When CoB [Pnma] (-3% biaxial strain in the (010) plane) is calculated with hybrid DFT (HSE06), the volume is 7.2 Å³ per atom. Experimentally, unstrained CoB (Pnma) has a volume of 7.86 Å³/atom (diffraction).